S (space group P3121); r2SCAN+rVV10; volume: 24.8 Å³/atom; vs experiment: S (Fddd): volume = 25.76 Å³/atom (298 K, diffraction)